{"formula": "niccolite (nickel monoarsenide)", "case": "-3% biaxial strain in the (0001) plane, other dimensions held", "xc": "PBEsol", "mean distance to the nearest neighbour [Å]": 2.366, "shortest distance from As to its first shell of neighbours [Å]": 2.366, "longest distance from As to its first shell of neighbours [Å]": 2.366}
{"formula": "PtPdSi", "sg": "#216", "case": "on the lattice of PtCoSi", "xc": "PBE", "density of states within about 0.2 eV of the Fermi level [states/eV per atom]": 0.399, "mean Fermi velocity [10⁵ m/s]": 6.826}
{"formula": "CoCuAl2", "sg": "#67", "xc": "r²SCAN", "density of states within about 0.2 eV of the Fermi level [states/eV per atom]": 0.104}
{"formula": "MoSiC2", "sg": "P63mc", "case": "+2% biaxial strain in the (0001) plane, other dimensions held", "xc": "PW91", "energy relative to the unstrained cell [meV/atom]": 14.10, "mean in-plane stress, positive in tension [GPa]": 9.337}
{"formula": "HgZn3S2Te2", "sg": "#156", "xc": "PET-OMAD-S (machine-learned potential)", "bulk modulus [GPa]": 53}
{"formula": "double perovskite Rb2KScF6", "sg": "#225", "xc": "AM05", "electron effective mass [electron masses]": 0.53}
{"formula": "CdZn5S6", "sg": "#156", "xc": "PBEsol0", "calculated smallest direct gap [eV]": 3.592}
{"formula": "elemental tin", "sg": "#129", "xc": "PET-OMat-S (machine-learned potential)", "volume [Å³ per atom]": 29.4, "measured": "Sn (I41/amd): volume 27.06 Å³/atom (298 K, diffraction)"}
{"formula": "WMoO4", "sg": "#8", "case": "at 2 GPa", "xc": "rev-vdW-DF2", "hole mass (harmonic mean over directions) [m_e]": 0.440}
{"formula": "Li5AuCl6", "sg": "#12", "case": "on the lattice of Li5AgCl6", "xc": "LDA", "mean distance to the nearest neighbour [Å]": 2.387, "mean distance from the Au site to its 6 nearest neighbours [Å]": 2.719}
{"formula": "Cd2SSe", "sg": "#24", "xc": "Stillinger-Weber (force field)", "volume [Å³ per atom]": 26.2}
{"formula": "bismuth sulphide", "case": "2D form, +1% biaxial strain in its plane", "xc": "SCAN", "electron effective mass [electron masses]": 0.23}
{"formula": "LaIn3", "sg": "#221", "xc": "MACE-MPA-0 (machine-learned potential)", "remark": "without LO-TO splitting", "highest zone-center phonon [cm⁻¹]": 133}
{"formula": "AlGa3O6", "sg": "#146", "case": "-1.5% biaxial strain in the (0001) plane", "xc": "PET-OMat-S (machine-learned potential)", "volume [Å³ per atom]": 9.6}
{"formula": "InCuO", "sg": "#67", "xc": "PBE", "volume [Å³ per atom]": 18.8}
{"formula": "Ga2AlP3", "sg": "P3m1", "case": "+2% uniaxial strain along [0001]", "xc": "PBE0@PBE", "calculated band gap [eV]": 2.82}
{"formula": "FeAu4", "sg": "R-3m", "xc": "MACE-MPA-0 (machine-learned potential)", "shear modulus (Hill average) [GPa]": 17.83, "Young's modulus (Hill average) [GPa]": 51.14, "elastic constant C11 [GPa]": 153.0, "elastic constant C12 [GPa]": 119.9, "elastic constant C13 [GPa]": 109.0, "elastic constant C33 [GPa]": 174.4}
{"formula": "SnSi3", "sg": "Fmm2", "case": "+5.4% shear strain between [100] and [001]", "xc": "PBEsol", "calculated band gap [eV]": 0.00}
{"formula": "TaNbP2", "sg": "#5", "xc": "LAK", "remark": "doubtful: it includes the strain energy of another functional's geometry", "formation energy [eV per atom]": -0.98}
{"formula": "PtCuAl2", "sg": "#156", "xc": "PBEsol", "remark": "without LO-TO splitting", "highest zone-center phonon [cm⁻¹]": 365}
{"formula": "Na3SbAs2Cl2", "sg": "#42", "case": "at 1.5 GPa", "xc": "r²SCAN", "calculated band gap [eV]": 0.00}
{"formula": "Hf3TiS8", "sg": "#164", "xc": "rVV10", "lowest optical phonon at the zone centre (negative if imaginary) [cm⁻¹]": -51.86}
{"formula": "Ti3Mn3InP", "sg": "Amm2", "case": "on the lattice of Ti3Mn3InAs", "xc": "LDA", "remark": "doubtful", "calculated band gap [eV]": 0.00}
{"formula": "Zn2SSe", "sg": "P3m1", "case": "+4.5% biaxial strain in the (0001) plane, other dimensions held", "xc": "HSE06@PBE", "calculated smallest direct gap [eV]": 2.275}